Compound & Symmetry & Case & Functional & Remark & Result & expt. \\
\hline
ZnGaYLa & F$\bar{4}$3m, cubic & - & hybrid DFT (HSE06) & without LO-TO splitting & highest-frequency Γ mode without LO–TO splitting 143 cm-1 & - \\
chalcopyrite TlCuSe$_{2}$ & - & - & DFT-PBEsol & - & V/N 25.2 A^3/atom & volume 24.81 Å³/atom (diffraction) \\
MnB$_{2}$ & Cmmm, orthorhombic & - & hybrid DFT (HSE06) & not the ground state; doubtful: it relaxed to a cell whose proportions differ from the given one's by over 8% & computed VBM–CBM gap 0.00 eV & MnB2 (P6/mmm): band gap 0 eV (a metal, no gap) \\
Ag$_{2}$Na$_{4}$Rb$_{2}$S$_{3}$O & Pm, monoclinic & - & hybrid DFT (HSE06) & - & computed VBM–CBM gap 2.96 eV & - \\
AlN & F$\bar{4}$3m, cubic & at p = 6 GPa & DD-r2SCANH & - & computed E$_{g}$^dir 6.761 eV & AlN (F-43m): smallest direct gap 5.93 eV (film, spectroscopic ellipsometry) \\
Hf$_{3}$S$_{3}$SeTe$_{2}$ & P31m, trigonal & +3.38% shear, axes [11$\bar{2}$0] and [0001] & vdW-DF3-opt2 & - & computed VBM–CBM gap 0.00 eV & - \\
Rh$_{2}$NiScB$_{2}$ & Cccm, orthorhombic & - & hybrid DFT (HSE06) & - & density of states within about 0.4 eV of the Fermi energy 0.269 states/eV per atom; Hill shear modulus 124.4 GPa; aggregate Young's modulus Y (VRH) 317.1 GPa; maximum zone-centre phonon frequency ω$_{max}$ of the modelled cell 780.4 cm-1; polycrystalline Poisson's ratio ν (Hill average) 0.274; polycrystalline longitudinal sound velocity 7.165 km s⁻¹ & - \\
LaCaNaCl$_{6}$ & P3, trigonal & - & DFT (r2SCAN) & - & density ρ 3.223 g/cc; mean nearest-neighbor separation 2.875 Å; unit cell dimension a 7.501 Å; lattice parameter c 4.386 Å; mean distance between the chlorine site and the 12 closest atoms 3.263 Å & - \\
CoW & Pmma, orthorhombic & +1.5% biaxial strain in (001), no Poisson relaxation & TASK & - & computed VBM–CBM gap 0.00 eV & - \\
Al$_{4}$InSbAs$_{4}$ & R3m, rhombohedral & - & PET-OMAD-S (machine-learned potential) & - & V/N 25.1 A^3/atom & - \\
CdRb$_{2}$F$_{2}$Br$_{2}$ & I4/mmm, tetragonal & - & r2SCAN+D3(BJ) & - & V/N 24.9 A^3/atom & - \\
GeSi2C2Sn & I-4m2 & - & hybrid DFT (HSE06) & - & minimum optical phonon frequency ω$_{min}$ at the Γ point (imaginary modes negative) 126.4 cm-1 & - \\
SnSiO$_{4}$ & Cmmm, orthorhombic & - & DFT (r2SCAN) & without LO-TO splitting & highest-frequency Γ mode without LO–TO splitting 859 cm-1 & - \\
Al$_{6}$RhNi$_{3}$Nb$_{2}$ & I4mm, tetragonal & at p = 20 GPa & optB86b-vdW & - & computed VBM–CBM gap 0.00 eV & - \\
GaCs$_{2}$AgF$_{6}$ & P$\bar{3}$m1, trigonal & - & PET-MAD-S 1.6 (machine-learned potential) & without LO-TO splitting & highest-frequency Γ mode without LO–TO splitting 495 cm-1 & - \\
AgBS$_{2}$ & I$\bar{4}$2d, tetragonal & -3% biaxial strain in (001), no Poisson relaxation & DFT (r2SCAN) & - & mean nearest-neighbor separation 2.056 Å; min. B–1NN distance 1.916 Å; longest B–neighbour distance in the first coordination sphere 1.916 Å & - \\
Sn6S2SeTe3 & C2/m & - & PET-MAD-S 1.6 (machine-learned potential) & - & minimum optical phonon frequency ω$_{min}$ at the Γ point (imaginary modes negative) -77.57 cm-1 & - \\
TiPdNiAl & F-43m & - & DFT-PBEsol & - & stiffness matrix element C44 78.05 GPa; polycrystalline Poisson's ratio ν (Hill average) 0.381; polycrystalline longitudinal sound velocity 5.700 km s⁻¹; transverse sound velocity v$_{t}$ of the polycrystalline aggregate 2.500 km s⁻¹; Θ$_{D}$ (elastic) 351.8 K & - \\
GaBNP & P3m1 & - & PBE0@PBE & - & computed VBM–CBM gap 2.02 eV & - \\
RbHBrI & Pm, monoclinic & - & DD-RSH-CAM & - & computed E$_{g}$^dir 6.703 eV & - \\
HfBaAs$_{2}$O$_{8}$ & C2/m, monoclinic & - & SevenNet-0 (machine-learned potential) & - & incompressibility 49 GPa & - \\
Al$_{3}$GaSbAs$_{3}$ & R3m, rhombohedral & - & DFT (r2SCAN) & - & density ρ 4.242 g/cc; mean nearest-neighbor separation 2.479 Å; unit cell dimension a 4.096 Å; lattice parameter c 40.18 Å; mean distance between the antimony site and the 4 closest atoms 2.594 Å & - \\
Ir$_{2}$HfSc$_{2}$ & P$\bar{3}$m1, trigonal & uniaxially strained by +2.25% along [11$\bar{2}$0], zero transverse strain & LAK & - & density of states within about 0.2 eV of the Fermi energy 0.592 states/eV per atom & - \\
rhombohedral Sb & - & (10$\bar{1}$0) biaxial strain, ε = +1.5% & WC & - & density of states within about 0.2 eV of the Fermi energy 0.082 states/eV per atom & - \\